Simulation summary

- Hf7SiO16 [P1]: HSE06 calculated band gap 6.10 eV
- Dy₂MoO₅ [P2/m]: HSE06 (remark: 4f levels left out) calculated band gap 1.55 eV
- Li₂MgCdHfO₅ [P1]: HSE06 calculated band gap 4.27 eV
- Ca₄Cu₃TiO₉ [Ima2]: r²SCAN+U calculated band gap 0.80 eV
- YAl(BO₃)₂ [P6₃/m]: r2SCAN calculated band gap 6.17 eV
- NaSrSb [P63/mmc]: G0W0 with spin-orbit coupling calculated band gap 1.07 eV
- RuSi₃ [P-1]: r2SCAN calculated band gap 0.00 eV
- Fe₄ZrO₈ [C2]: r2SCAN calculated band gap 1.40 eV
- CaCrO₃ [Pnma]: r2SCAN calculated band gap 0.39 eV
- Ni5Pt2 [C2/m]: r2SCAN calculated band gap 0.00 eV
- rock-salt SnSe [Fm-3m]: HSE06 (remark: without spin-orbit coupling) calculated band gap 0.00 eV [experiment: SnSe (phase not stated): band gap = 0.9 eV (indirect, bulk)]
- RuVO5 [P4/n]: r²SCAN+rVV10 calculated band gap 0.65 eV
- Ca₃SnO₄ [Amm2]: r2SCAN calculated band gap 0.00 eV
- Ru₃Bi₅ [P-3]: r²SCAN+rVV10 calculated band gap 0.00 eV
- GaAs: HSE06 calculated band gap 1.36 eV [experiment: band gap = 1.4 eV (300 K)]
- LaYCrO₆ [P2/c]: r2SCAN calculated band gap 2.10 eV
- Na₂ZnBe₂O₄ [Cm]: HSE06 calculated band gap 3.11 eV
- NaI [P6₃/mmc]: HSE06 calculated band gap 4.61 eV [experiment: NaI (Fm-3m): band gap = 5.9 eV]
- YSiB₂O₅N [P-1]: r2SCAN calculated band gap 5.98 eV
- Mo2Se5 [C2/m]: r²SCAN+rVV10 calculated band gap 0.84 eV
- Y₂MgTe₄ [P-1], non-spin-polarized: r²SCAN+rVV10 calculated band gap 1.04 eV
- CaB₂TeO₆ [P3₂]: r2SCAN calculated band gap 4.33 eV
- FeTi(BO3)2 [P2/c]: r²SCAN+U calculated band gap 1.13 eV
- ordered W₀.₂₅Mo₀.₇₅O₂ [C2/m]: r²SCAN+U calculated band gap 0.00 eV
- Tl₁₀Sb₉Te₂₀ [I4/m]: HSE06 calculated band gap 0.00 eV
- Cs8AuTl3In5Ga3 [R3c]: DD-r²SCANH with spin-orbit coupling calculated band gap 0.97 eV
- CuScS2 [P3m1]: GW (G0W0@r²SCAN) calculated band gap 1.72 eV [experiment: band gap = 1.8 eV (optical absorption)]
- YBiHfO₅ [Pbca]: r²SCAN+rVV10 calculated band gap 3.06 eV
- Al3CO2 [P3], no spin: r²SCAN+rVV10 calculated band gap 0.00 eV
- LiMgCdInTe₄ [I-4]: HSE06 calculated band gap 2.31 eV
- tetragonal Mo₅Si₃: r2SCAN calculated band gap 0.00 eV [experiment: band gap = 0 eV (metallic, no gap)]
- CaMnN2 [P21/c]: PBEsol calculated band gap 0.00 eV